Computed values

As measured, KInTe2 (I4/mcm) has a volume of 33.53 Å³/atom (diffraction). We ran PET-MAD-S 1.6 (machine-learned potential) on KInTe2 in I4/mcm and found that its volume per atom is 35.0 Å³/atom.